DFT results

Nb6MoCr [I4/mmm], (100) surface, 4.5 Å film by optPBE-vdW (remark: doubtful: it includes the strain energy of another functional's geometry) => surface energy per unit area 2.36 J m⁻²
CuZnAs [No. 36], substitutional sulfur impurity at the arsenic site, site fraction 1/8 by DFT-LDA => density of states within about 0.4 eV of the Fermi energy 0.173 states/eV per atom
scheelite-type CsTcO4 [I41/a], (001) surface, 13.9 Å film by HSE => electron affinity 3.21 eV
ScCrO3 [Pnma], (001) surface, 5.0 Å film by HISS (remark: not the ground state; doubtful: it includes the strain energy of another functional's geometry) => surface energy per unit area 1.92 J m⁻²
ordered FeIrMnAl0.25Ga0.75 [No. 215] by r²SCAN => net magnetization 1.75 μ_B/atom
AgIn2AsTe2 [No. 119] by GGA-PBEsol (remark: doubtful: it relaxed to a cell whose proportions differ from the given one's by over 8%) => B_0 48 GPa
Co5GeSi4 [P4/m] by BEEF-vdW (remark: doubtful: it includes the strain energy of another functional's geometry) => formation enthalpy -0.28 eV per atom
NbMoN [No. 129], (100) face, t_film = 6.1 Å by TM (remark: doubtful: it includes the strain energy of another functional's geometry) => surface energy per unit area 3.44 J m⁻²
Pb2VO4 [I4/mmm] by HSE => net magnetization 0.14 μ_B/atom
Cu2BiO4 [No. 15] by AM05 => density of states within about 0.4 eV of the Fermi energy 0.476 states/eV per atom, spin polarization near the Fermi level 1.50 %, largest single-site spin moment (m_max) 0.022 μ_B
Ag4Al [No. 87], (110) face, t_film = 13.5 Å by GGA-PBEsol => surface energy per unit area 1.30 J m⁻²
ordered Cd0.125Zn0.875O [No. 156], neutral oxygen-site vacancy (site 5 of 8), periodic cell with 64 atoms by DSH => calculated largest eigenvalue gap in the neighborhood of the Fermi level 2.231 eV, calculated energy gap between occupied and unoccupied states 2.231 eV
La6TaO12 [No. 148], neutral hydrogen interstitial defect, 38-atom supercell, elemental reference states by MACE-MPA-0 (machine-learned potential) => defect formation energy -1.77 eV
RbTlIn2I4 [No. 10] by optB88-vdW => formation enthalpy -1.12 eV per atom
K2MgH3F [No. 71], (001) face, t_film = 13.3 Å by r²SCAN => ionization energy 3.88 eV
CaMgAu2 [P4/mmm], (110) surface, 4.8 Å film by GGA-PBEsol => surface energy per unit area 0.77 J m⁻²
Sn2GeSi2 [C2/m], Ga substituting for Ge, 1 in 6 by HSE => ΔE_sub 0.16 eV
ScCo4Sb2 [No. 136], (100) face, t_film = 3.6 Å by DFT-LDA => work function Φ 4.52 eV
Ti6PtIn [Pm-3], neutral In-on-Ti antisite, 32-atom cell, from the pure elements by GGA-PBEsol => defect formation energy 0.59 eV
IrPd [No. 70] by GGA-PBEsol => B_0 298 GPa
ScZr2Zn6 [No. 191], (10-10) face, t_film = 6.4 Å by r²SCAN => surface energy per unit area 1.80 J m⁻²
ScPt2In, (110) thin film, ~9 Å thick by MS0 (remark: doubtful) => work function Φ 4.17 eV
guanajuatite (Bi2Se3) by HSE => a-axis lattice constant 12.54 Å, cell length b 4.114 Å, lattice constant c 11.60 Å, crystal density 7.268 g/cm3, mean NN distance 2.744 Å, mean interatomic distance between bismuth and its 7 nearest neighbouring atoms 3.134 Å [measured: a = 11.83, b = 4.09, c = 11.62 Å (diffraction, on the paper's own axes); Bi2Se3 (hexagonal, R-3m): density = 7.5 g/cm³ (298 K)]
KAuCl2 [No. 12] by HSE => volume 39.3 Å^3/atom
YAu2Si2 [No. 139] by HSE => density of states within about 0.4 eV of the Fermi energy 0.205 states/eV per atom
In4AlN2As3 [No. 1] by r²SCAN => a-axis lattice constant 3.925 Å, cell length b 3.926 Å, lattice constant c 16.42 Å
Mn2TiCrTe6 [No. 146], substitutional tin impurity at the manganese site (next to 6 Te and 1 Ti), site fraction 1/8 by GGA-PBEsol => a-axis lattice constant 6.865 Å, lattice constant c 17.66 Å, doped-site bond distance d_avg, averaged over the 7 nearest neighbours 2.962 Å, per-atom volume change ΔV/V_0 3.493 %
HfZr2TiS8 [C222] by HSE => formation enthalpy -1.51 eV per atom
SrPuO4 [R-3m], (11-20) surface, 3.9 Å film by HSE => ionization energy 5.23 eV
In3N2P [No. 36], substitutional cadmium impurity at the indium site (site 3 of 3), site fraction 1/12 by r²SCAN => density of states within about 0.4 eV of the Fermi energy 0.122 states/eV per atom
Zr4InSiC2 [No. 187], (11-20) face, t_film = 5.0 Å by HSE (remark: doubtful: it includes the strain energy of another functional's geometry) => surface energy per unit area 2.12 J m⁻²
Cs2AsBr5 [No. 107], substitutional potassium impurity at the cesium site, site fraction 1/8 by DD-r2SCANH => calculated largest eigenvalue gap in the neighborhood of the Fermi level 4.691 eV, calculated energy gap between occupied and unoccupied states 4.691 eV